Computed values

Q: What does r²SCAN+D3(BJ) give for 1T-PtS2 in P-3m1 (-3% biaxial strain in the (10-10) plane)?
A: The V/N is 17.7 Å³ per atom.
Measurements on unstrained PtS2 (P-3m1) find a volume of 18.26 Å³/atom (diffraction).

Q: What does DFT-HSE06 give for ScBiS3 in P21/m?
A: The E_f is -1.25 eV atom⁻¹.

Task: estimate the DFT-r2SCAN result for ZrAuZn4 in P6/mmm (-0.8% biaxial strain parallel to (11-20)).
Answer: density of electronic states g(E) within roughly 0.2 eV on either side of the Fermi level 0.375 states/eV per atom, energy difference ΔE with respect to the unstrained lattice 1.433 meV atom⁻¹ and average in-plane normal stress (+ tensile, − compressive) -1.856 GPa

Task: estimate the PBE0@PBE result for B3 aluminum arsenide.
Answer: computed E_g^dir 3.437 eV
When it is measured, the smallest direct gap is 3.0 eV (zincblende).